Computed values

compound; symmetry; case; method; result; lab value
CuAlSeTe; I2_12_12_1, orthorhombic; -; HSE06 hybrid DFT; "cell parameter a 5.853 Å; b-axis lattice constant 5.885 Å; c 11.50 Å; mass density 4.983 g/cm^3; average nearest-neighbor distance ⟨dNN⟩ 2.483 Å; average distance between Al and its 4 nearest neighbours 2.517 Å"; -
wurtzite indium antimonide; -; -4.5% equibiaxial strain in (0001); r2SCAN meta-GGA; "cell parameter a 4.416 Å; c 7.802 Å; mass density 5.962 g/cm^3; average nearest-neighbor distance ⟨dNN⟩ 2.768 Å; shortest center-to-vertex distance in the In coordination polyhedron 2.768 Å; longest In bond length in the first coordination shell 2.823 Å"; "InSb (P63mc): a = 4.571, c = 7.522 Å (nanostructure, X-ray diffraction); unstrained InSb (cubic, F-43m): density 5.775 g/cm³ (300 K)"